Formula & Symmetry & System & experiment & Theory & Remark & Volume [Å³ per atom] \\
\hline
Nb$_2$LiKO$_6$ & R3, #146 & - & - & SevenNet-0+D3(BJ) (machine-learned potential) & - & 12.6 \\
Al$_4$Se$_3$S & P3m1, #156 & - & - & vdW-DF-C09 & - & 24.1 \\
In3GaN4 & R3m & - & - & PET-OMat-S (machine-learned potential) & - & 15.0 \\
Ga$_2$AlIn$_3$P$_6$ & P31m, #157 & +1% (0001) biaxial strain & - & PBEsol & - & 23.1 \\
Fe3PdN & Pm-3m & - & - & PBEsol & - & 11.0 \\
SrMgTi2O6 & I4mm & - & - & PBE & - & 13.5 \\
BeZrSi & P6$_3$/mmc, #194 & -2% (11$\bar{2}$0) biaxial strain & - & PBEsol & - & 13.8 \\
copper scandium oxide & P4/mmm, #123 & - & CuScO2 (P63/mmc): volume 12.79 Å³/atom (250 K, diffraction) & PBE & - & 10.7 \\
3R-MoSSe & - & +2% uniaxial deformation along [11$\bar{2}$0] & - & GFN1-xTB (tight binding) & - & 18.9 \\
1T-SnSe2 & P-3m1 & - & volume 25.73 Å³/atom (diffraction) & r2SCAN+rVV10 & - & 26.4 \\
TaLaBa$_2$O$_6$ & Fm$\bar{3}$m, #225 & - & - & PBE & - & 16.8 \\
Sc$_2$CO & R$\bar{3}$m, #166 & +1.6% (0001) biaxial strain & - & MACE-MPA-0 (machine-learned potential) & - & 12.4 \\
TaPbSe2 & P-6m2 & -3% uniaxial strain along [11-20] & unstrained TaPbSe2 (P-6m2): volume 23.96 Å³/atom (diffraction) & r2SCAN & - & 24.1 \\
Ba2Ti2Co2As4O & I4/mmm & +2.4% biaxial strain in the (001) plane & - & CHGNet 0.3.0 (machine-learned potential) & - & 20.5 \\
Ti$_5$Hf$_3$Si$_8$ & Pmm2, #25 & under an applied pressure of 5 GPa & - & PBEsol & - & 15.0 \\
BNbO4 & I41/amd & - & volume 8.81 Å³/atom (diffraction) & PBE & - & 9.1 \\
V$_2$LiO$_4$ & Fd$\bar{3}$m, #227 & -4.5% uniaxial deformation along [001] & unstrained V2LiO4 (Fd-3m): volume 10.00 Å³/atom (295 K, diffraction) & PBEsol & - & 9.5 \\
Ag4In & P-6m2 & - & - & SevenNet-l3i5 (machine-learned potential) & - & 19.3 \\
TiTaC$_2$ & P4/mmm, #123 & under an applied pressure of 15 GPa & - & PBEsol & - & 10.0 \\
AgNb & Cmmm, #65 & - & - & SCAN & - & 17.4 \\
cesium strontium chloride & Cmcm, #63 & - & - & PBEsol+D3(BJ) & doubtful: it relaxed to a cell whose proportions differ from the given one's by over 8% & 30.1 \\
Sb2Al3P4As & R3m & - & - & MACE-MPA-0 (machine-learned potential) & - & 25.3 \\
Nb$_2$ScCsO$_7$ & P4/mmm, #123 & - & - & PBE & - & 15.4 \\
SnTi$_2$SrO$_6$ & P4/mmm, #123 & under an applied pressure of 3 GPa & - & PET-OMat-S (machine-learned potential) & - & 12.1 \\
VCuKN$_2$ & P$\bar{4}$m2, #115 & - & - & SevenNet-0 (machine-learned potential) & - & 15.2 \\
SnGeO4 & Cmmm & +1% biaxial strain in the (001) plane & - & TPSS & - & 11.2 \\
TaSTe & P$\bar{6}$m2, #187 & - & - & r2SCAN+D3(BJ) & - & 22.8 \\
Pb$_2$Si$_3$C$_3$Sn$_2$ & R3m, #160 & under an applied pressure of 4 GPa & - & PBEsol & - & 17.7 \\
rock-salt lithium bromide & Fm$\bar{3}$m, #225 & - & volume 20.81 Å³/atom (diffraction) & PBE+D4 & - & 20.0 \\
BaPtSi3 & I4mm & -1% uniaxial strain along [001] & - & PET-MAD-S 1.6 (machine-learned potential) & - & 19.6 \\
In4P2AsSb & R3m & +1.6% biaxial strain in the (0001) plane & - & PET-MAD-S 1.6 (machine-learned potential) & - & 29.1 \\
MgCa$_3$ & Fm$\bar{3}$m, #225 & - & - & LDA & - & 32.6 \\